Computed values

| crystal | symmetry | case | theory | remark | result | experimental value |
|---|---|---|---|---|---|---|
| Cu3SiS4 | #121 | - | r²SCAN | - | ρ(300 K) for 8 nm × 8 nm wire (r2SCAN, SOC-corrected where applicable) 82.1 micro-ohm cm; electron transport relaxation time τ_tr at 300 K (Drude model, r2SCAN, incl. any SOC correction) 12.2 fs; Ziman resistivity ρ_e-ph at T = 77 K (r²SCAN plus SOC correction, if any) 8.71 micro-ohm cm; ω_p (r2SCAN + SOC correction, if any) 2.61 eV; relative temperature coefficient of the electron-phonon resistivity, d(ln ρ)/dT, at 300 K 0.387 % per K; resistivity along the most resistive direction divided by that along the least resistive (r²SCAN, any spin-orbit correction included) 1.05 | - |
| Ag2CdGeTe4 | #121 | - | r²SCAN | - | heat of formation -0.21 eV/atom | - |
| Al2Ge2O7 | #15 | - | HSE | - | calculated band gap 5.62 eV | - |
| CuSnSbTe3 | R3m | no spin | r²SCAN+rVV10 | - | ρ_calc 6.48 g/cm3; cohesive energy 3.11 eV/atom | - |
| GaMoO4 | I41md | - | r²SCAN+U | - | ρ_calc 5.99 g/cm3; energy relative to competing phases 20 meV per atom | - |
| MnIrCl6 | #225 | - | r²SCAN | - | mean atomic volume 27.7 A^3/atom | - |
| body-centered cubic Nb | - | - | r²SCAN | - | mean atomic volume 18.0 A^3/atom | volume = 18.07 Å³/atom (diffraction) |
| K5AuI4 | #139 | - | r²SCAN's bands fitted to HSE06's (with spin-orbit coupling) | - | energy gap E_g of the band structure used, at the HSE06+SOC level 3.47 eV | - |
| HgGaSbTe | #160 | - | HSE | - | heat of formation -0.26 eV/atom | - |
| Ni | #225 | - | r²SCAN, from the optical spectrum | - | Drude plasma frequency 7.80 eV | plasma energy = 4.9 eV |
| Ba2ZnO3 | #15 | - | HSE | - | heat of formation -2.28 eV/atom | - |
| Mg5CdO6 | #164 | temperature: 300 | Boltzmann equation in r²SCAN | - | average frequency-normalised phonon broadening at 300 K at the r2SCAN level 1.2 %; r2SCAN BTE coherent share of κ_lat at 300 K 8.19 % | - |
| MgO | Fm-3m | - | AMSET (on r²SCAN's bands) | - | electron drift mobility in the photodiode 234.4 cm²/(V s); μ_h (photodiode) 15.4 cm²/(V s) | - |
| Ba3NbAs3O | Pnma | - | r²SCAN | - | G-modulus 17 GPa; Young modulus 45 GPa | - |
| Mn2Co(100) | #63 | - | r²SCAN | - | WF 4.44 eV | - |
| Mg2GaAsN4 | Pmn21 | - | r²SCAN | - | mean atomic volume 11.8 A^3/atom | - |
| NiO | #225 | - | r²SCANh | - | heat of formation -1.48 eV/atom | formation enthalpy = -240.6 kJ/mol (298 K, composition NiO1.005) |
| CaLaGe2 | Amm2 | (111) surface | r²SCAN | - | γ_surf 0.71 J m-2 | - |
| Lu3Al(10-10) | #194 | - | r²SCAN | - | γ_surf 1.18 J m-2 | - |
| TlGdW2O8 | C2/c | - | r²SCAN+U | the magnetic order is undecided | magnetization M 0.00 μB/atom | - |
| ScCuIn2 | I4/mmm | - | Meep, on r²SCAN+rVV10 | - | extinction ratio of the wire grid at 365 nm 29.1 dB; wire grid polarizer transmission (365 nm) 66 % | - |
| Ca3Ti5O12 | R-3c | - | r²SCAN+U | - | mean atomic volume 12.5 A^3/atom | - |
| CsSbS2 | #14 | - | r²SCAN+rVV10 | - | mean atomic volume 32.1 A^3/atom | volume = 32.64 Å³/atom (diffraction) |
| Ta2CrB6 | #191 | - | r²SCAN, from the optical spectrum | - | Drude plasma frequency 5.65 eV | - |
| Ca3MgTe4(010) | #65 | - | r²SCAN+rVV10 | - | γ_surf 0.44 J m-2 | - |
| PbCuAsO4 | #2 | - | HSEsol | - | calculated minimum direct band gap 3.44 eV; calculated band gap with SOC 3.17 eV; ρ_calc 6.30 g/cm3; energy relative to competing phases -3 meV per atom | - |
| Cu2ZrSe2S | C2/m | - | an optimally tuned hybrid (PBE-based) | - | tuned short-range Fock exchange fraction α 29.9 %; WF spread Ω for the orbital used to tune the hybrid 2.58 Å² | - |
| Sc4TaRu5 | #166 | - | r²SCAN | - | bulk modulus B_0 174 GPa | - |
| Sc4Sb3S | #65 | - | r²SCAN+rVV10 | - | magnetization M 0.00 μB/atom | - |
| Fe8Co2Ga | #12 | - | r²SCAN | - | mean atomic volume 11.7 A^3/atom | - |
| Sc5BSe4 | #87 | - | phonons alone in r²SCAN, at 300 K | - | r2SCAN electron mean free path at 300 K, including any spin-orbit correction 6.7 nm; r2SCAN electron-phonon resistivity at 300 K, SOC-corrected where applicable 29.91 micro-ohm cm | - |
| Cs2LiTbCl6 | #225 | - | HSE06, without spin-orbit coupling | 4f levels left out | calculated band gap energy E_g of the photodiode material 6.39 eV | - |